Computed values

CaTi2O5 [Pmmn], at 10 GPa by PBE+rVV10L -> calculated smallest direct gap 2.614 eV
CuYTe₂ [P3m1], biaxial ε∥ = +1.2%, (101̄0) plane by PBE0 -> calculated smallest direct gap 2.746 eV
MgHg2S3 [Pmn21] by LDA -> calculated smallest direct gap 0.389 eV
ScY₃O₆ [P3m1], with the lattice vectors of La₃ScO₆ by HSEsol -> calculated smallest direct gap 5.185 eV
h-BN [P63/mmc], -1.5% uniaxial strain along [1-100] by PBE0@PBE -> calculated smallest direct gap 5.629 eV [observed: BN (hexagonal (layered), P63/mmc): smallest direct gap = 6.42 eV (film, 300 K, photocurrent excitation spectroscopy)]
InGaSSe [P3m1], -1.2% biaxial strain in the (0001) plane by PW91 -> calculated smallest direct gap 0.850 eV
BiCl₃ [P3̄] by rev-vdW-DF2 -> calculated smallest direct gap 3.199 eV
rock-salt LiF, under uniaxial strain of -0.8% in the [001] direction by GW (G₀W₀@LDA) -> calculated smallest direct gap 14.10 eV [observed: unstrained LiF (Fm-3m): band gap = 13.6 eV (direct, at zone centre)]